Simulation summary

At the HISS level, rhombohedral HfPSbZr (R3m) shows a calculated E_gap of 0.00 eV. According to evGW0@PBEsol, Ca2PbBr6 (C2/m) (+2.4% biaxial strain in the (001) plane, other dimensions held) has a calculated E_gap of 5.07 eV. According to HSE06, MgCd4Se2Te3 (R3m) (at 4 GPa) has a calculated E_gap of 1.34 eV. According to HSE06, tetragonal BeTe (P4_2/mnm) ([110] axis strained uniaxially by -2%) has a calculated E_gap of 2.52 eV. In the lab, unstrained BeTe (zincblende, F-43m) shows a band gap of 2.7 eV. At the HSE06 level, tetragonal Hf3Si2 (P4/mbm) ((001) plane strained biaxially by +1%) shows a calculated E_gap of 0.00 eV. At the r2SCAN level, rhombohedral AlAuS2 (R-3m) shows a calculated E_gap of 2.00 eV. At the RS-DDH level, trigonal CsIrS2 (P-3m1) shows a calculated E_gap of 2.13 eV. At the BLYP level, monoclinic Pt2RhZn (C2/m) shows a calculated E_gap of 0.00 eV. According to HSE06, Ag2MnSnSe4 (I-42m) (on the lattice of Ag2CdSnSe4) has a calculated E_gap of 0.79 eV. At the HSE06 level, trigonal NiPtSi (P3m1) shows a calculated E_gap of 0.00 eV. In experiments on NiPtSi (P-62m), the band gap is 0 eV (metallic, no gap). At the evGW@r²SCAN level, monoclinic AgHfNbO5 (C2/c) shows a calculated E_gap of 4.61 eV. According to PBE0, tetragonal BrCd2ClF4Rb2 (I4mm) (external pressure of 0.5 GPa) has a calculated E_gap of 5.41 eV. At the r²SCANh level, GaB2P3 (P3m1) shows a calculated E_gap of 0.80 eV. According to PBEsol, cubic CMgSc3 (Pm-3m) has a calculated E_gap of 0.00 eV. According to r2SCAN, YAlN2 (P3m1) (+3% uniaxial strain along [1-100], other dimensions held) has a calculated E_gap of 2.16 eV. According to OFR2, cubic CdMg3Te4 (P-43m) (uniaxially strained by -1.5% along [111], zero transverse strain) has a calculated E_gap of 2.16 eV. Experimentally, CdMg3Te4 (alloy, F-43m) has a band gap of 2.8 eV (film).